{"formula": "Li2SiO3", "sg": "Cmc21", "case": "(110) surface, 9.3 Å film", "xc": "PBEsol+D3", "remark": "doubtful: it includes the strain energy of another functional's geometry", "γ_surf [J/m2]": 1.23}
{"formula": "Bi3SbTe6", "case": "two-dimensional crystal", "xc": "DFT (PBEsol)", "EA [eV]": 4.45}
{"formula": "Be3MgO4", "sg": "Cm", "case": "neutral beryllium vacancy (VBe) (site 1 of 3), 32-site supercell", "xc": "DFT (PBE)", "mean outward relaxation of the nearest neighbours around the defect [Å]": 0.278, "largest displacement magnitude among host-lattice atoms [Å]": 0.348}
{"formula": "MgP2S6Ti", "sg": "C2", "case": "two-dimensional crystal, 1-layer slab", "xc": "PBE+rVV10L", "remark": "not the ground state; doubtful", "workfunction [eV]": 4.37}
{"formula": "PdNiSi", "sg": "Cm", "case": "As substituting for Si (next to 4 Ni and 5 Pd), 1 in 9", "xc": "DFT (PBEsol)", "a [Å]": 6.347, "unit-cell parameter b [Å]": 11.31, "cell parameter along the c axis [Å]": 3.169, "⟨d⟩ from the doped site to its 9 NNs [Å]": 2.446, "change in average atomic volume [%]": 0.974}
{"formula": "CaCrF4", "sg": "I4/mcm", "case": "substitutional chlorine impurity at the fluorine site (ClF), 1-in-16 replacement", "xc": "DFT (PBEsol)", "ΔE_sub [eV]": 2.66}
{"formula": "monoclinic hafnium dioxide", "case": "neutral interstitial hydrogen atom (H_i), 24-atom supercell, Hf-rich conditions", "xc": "DFT (PBEsol)", "defect formation energy [eV]": 2.41}
{"formula": "platinum(IV) sulfide", "case": "neutral sulfur vacancy (VS) in a sheet, supercell of 36 atoms at an in-plane biaxial strain of +2%", "xc": "HSE06 hybrid DFT", "remark": "doubtful", "EA [eV]": 4.91}
{"formula": "Sb2SeTe", "sg": "P3m1", "case": "neutral interstitial oxygen atom (O_i), vs. pure elements, 36 atoms/cell", "xc": "MACE-MPA-0+D3(BJ) (machine-learned potential)", "defect formation energy [eV]": -0.83}
{"formula": "nickel orthogermanate", "sg": "Fd-3m", "case": "neutral oxygen vacancy (VO), 28-site supercell", "xc": "DFT (PBEsol)", "remark": "doubtful: the moment doesn't fit the electron count, so bands are partly filled on this k-mesh", "cell spin magnetic moment [μ_B]": 15.81, "maximum site-projected spin moment [μ_B]": 1.551}
{"formula": "diindium pentatelluride", "sg": "Cmc21", "xc": "PET-MAD-S 1.6+D3(BJ) (machine-learned potential)", "volume per atom [A^3/atom]": 34.6, "measured": "In2Te5 (C2/c): volume = 35.19 Å³/atom (diffraction)"}
{"formula": "C2Na2Pd", "sg": "P-3m1", "xc": "r2SCAN meta-GGA", "a [Å]": 4.432, "cell parameter along the c axis [Å]": 5.244, "ρ [g/cm^3]": 3.285, "⟨d_NN⟩ [Å]": 1.946, "minimum atomic pair distance r_min [Å]": 1.262, "measured": "a = 4.464 Å (powder diffraction)"}
{"formula": "tin(IV) sulfide", "sg": "Fd-3m", "xc": "DFT (PBEsol)", "volume per atom [A^3/atom]": 23.0}
{"formula": "BInN2", "sg": "Cm", "xc": "DFT-LDA", "formation energy per atom [eV per atom]": -0.44}
{"formula": "InBPSb", "sg": "P3m1", "case": "(11-20) surface, 7.9 Å film", "xc": "DFT (PBE)", "⟨d_NN⟩ [Å]": 2.163, "slab thickness between the outermost nuclei [Å]": 6.444, "minimum atomic pair distance r_min [Å]": 1.863}
{"formula": "AsIn5PSb3", "sg": "R3m", "case": "(11-20)-oriented surface, film thickness 8.9 Å", "xc": "DFT (PBEsol)", "ionization potential (IP) [eV]": 4.75}
{"formula": "Br5I3Mg4", "case": "two-dimensional crystal", "xc": "DFT-LDA", "⟨d_NN⟩ [Å]": 2.698, "vertical height h between the lowest and highest atoms [Å]": 3.531, "a [Å]": 7.773, "unit-cell parameter b [Å]": 13.39, "average bond length from I to its 3 closest atoms [Å]": 2.851, "average bond length from Br to its 3 closest atoms [Å]": 2.656}
{"formula": "Ag3Au", "sg": "P63/mmc", "case": "(0001)-oriented surface, film thickness 7.2 Å", "xc": "PET-OMAD-S (machine-learned potential)", "γ_surf [J/m2]": 0.98}
{"formula": "β-gallium(II) selenide", "sg": "P63/mmc", "case": "two-dimensional crystal, 1-layer slab", "xc": "r²SCAN+D3(BJ)", "EA [eV]": 3.60, "measured": "GaSe (phase not stated): electron affinity = 3.35 eV"}
{"formula": "TiCrC2", "sg": "R-3m", "case": "(11-20) surface, 8.8 Å film", "xc": "MACE-MPA-0 (machine-learned potential)", "γ_surf [J/m2]": 2.72}
{"formula": "AuGaSTe", "sg": "R3m", "xc": "DFT (PBE)", "volume per atom [A^3/atom]": 26.8}
{"formula": "lutetium trifluoride", "sg": "P-3m1", "case": "(10-10)-oriented surface, film thickness 10.1 Å", "xc": "DFT (PBE)", "ionization potential (IP) [eV]": 8.96}
{"formula": "Ti2TaVGe2Si6", "sg": "C2", "xc": "TPSS", "remark": "doubtful: it includes the strain energy of another functional's geometry", "ΔE_mix vs. C2 TiVGeSi3 and C2 TiTaGeSi3 [meV per atom]": 0.900}
{"formula": "C2SiTi", "sg": "P63mc", "case": "substitutional phosphorus impurity at the carbon site (PC) (next to 1 Si and 3 Ti), 1-in-16 replacement", "xc": "DFT (PBE)", "ΔE_sub [eV]": 1.48}